Calculated properties

TlAsSe3 (space group P21), (100) surface, 14.3 Å film by BEEF-vdW => valence band maximum below the vacuum level 4.92 eV
Ti2TaRu6Al3 (space group P-3m1), neutral vacancy on the Al sublattice (VAl) (site 2 of 2), 36-atom simulation cell by PBEsol => mean density of states in a window of roughly ±0.4 eV centred on E_F 0.754 states/eV per atom
hexagonal LiO (space group P63/mmc), As on the O site (AsO), 25% As-doped by rSCAN (remark: doubtful) => net μ_spin per cell 0.076 μ_B, maximum site-projected spin moment 0.031 μ_B
Sb4Te3 (space group C2/m), I on the Te site (ITe) (site 2 of 3), substituted fraction x = 1/18 by LDA (remark: doubtful: it includes the strain energy of another functional's geometry) => substitution energy -0.32 eV
RbGdO2(11-20) surface (space group R-3m), 5.3 Å thick film by HISS => conduction band minimum below the vacuum level 1.11 eV
In7P4Sb3 (space group P1), neutral P vacancy (site 4 of 4), 28-atom cell by r2SCAN => mean outward relaxation of the nearest neighbours around the defect -0.180 angstrom, largest displacement magnitude among host-lattice atoms 0.596 angstrom
LaV6Sn6 (space group P6/mmm), (10-11) surface, 8.4 Å film by PBEsol => average nearest-neighbor distance ⟨d_NN⟩ 2.613 angstrom, z_max − z_min of the slab's atomic positions 7.484 angstrom, shortest interatomic distance d_min 2.358 angstrom
Sr2Au4CuSi3 (space group P-4m2), Ag on the Au site (AgAu) (site 2 of 3), substituted fraction x = 1/12 by r2SCAN => substitution energy 0.50 eV
HfZrTi2Sn2S12 (space group P1) by rev-vdW-DF2 => density ρ 4.172 g cm⁻³, average nearest-neighbor distance ⟨d_NN⟩ 2.476 angstrom, cell parameter a 6.817 angstrom, cell parameter along the b axis 7.161 angstrom, c-axis lattice parameter 9.363 angstrom, mean Hf–neighbor distance (6 nearest neighbors) 2.546 angstrom
KMnCO3F (space group P-6c2), neutral vacancy on the K sublattice (VK), 42-atom simulation cell by PBEsol+U (remark: not the ground state) => net μ_spin per cell 29 μ_B, maximum site-projected spin moment 4.606 μ_B
FrZnBi, (11-20)-cut slab, around 9 angstroms thick, outermost bismuth swapped out for phosphorus by r2SCAN => valence band maximum below the vacuum level 3.20 eV
Ba4ScNb3O12 (space group Im-3m), neutral O interstitial, 40-atom cell, from the pure elements by r2SCAN => formation enthalpy -1.23 eV
MgZn7O8 (space group C2) by ωB97X => calculated largest eigenvalue gap in the neighborhood of the Fermi level 7.651 eV, calculated HOMO-LUMO energy gap ΔE_HL 7.651 eV
Mg3La2YAg3 (space group Amm2) by r2SCAN => volume 25.3 Å3/atom
AcAt3, (0001)-cut slab, around 12 angstroms thick, outermost astatine swapped out for iodine by HSE06 => calculated lowest direct band-gap energy E_dir 3.227 eV
AgNi2GaF8 (space group Cmmm) by HISS => maximum site-projected spin moment 1.828 μ_B
HgTlCl, (100)-cut slab, ≈9-Å-thick layer with the outermost Cl substituted by F, indices in the ordered crystal's lattice basis by HISS => conduction band minimum below the vacuum level 3.39 eV
Ca2OsInO6 (space group P21/c) by r2SCAN (remark: not the ground state) => cell parameter a 5.475 angstrom, cell parameter along the b axis 5.693 angstrom, c-axis lattice parameter 9.563 angstrom
Sr5Sn2(001) surface (space group C2/c), 12.6 Å thick film by HSE06 => calculated energy gap 0.00 eV
IrCo2Al(110) surface (space group P4/mmm), 3.7 Å thick film by HSE06 => mean density of states in a window of roughly ±0.2 eV centred on E_F 0.212 states/eV per atom, spin polarisation in the vicinity of the Fermi level 15.64 %, maximum site-projected spin moment 1.862 μ_B
CsVP2S7 (space group C2) by TM (remark: doubtful: it includes the strain energy of another functional's geometry) => formation energy per atom -0.72 eV/atom
AgC2N3 (space group Pnma) by r2SCAN => cell parameter a 16.05 angstrom, cell parameter along the b axis 3.540 angstrom, c-axis lattice parameter 6.202 angstrom; vs measured: a = 16.133, b = 3.612, c = 5.983 Å (diffraction, on the paper's own axes)
Cd3Se2Te (space group Fdd2), neutral Cd vacancy (site 3 of 3), 24-atom cell by r2SCAN => mean outward relaxation of the nearest neighbours around the defect -0.148 angstrom, largest displacement magnitude among host-lattice atoms 0.195 angstrom
Ba2SrSeO6 (space group Fm-3m), As on the O site (AsO), substituted fraction x = 1/24 by MACE-MPA-0 (machine-learned potential) => substitution energy 6.05 eV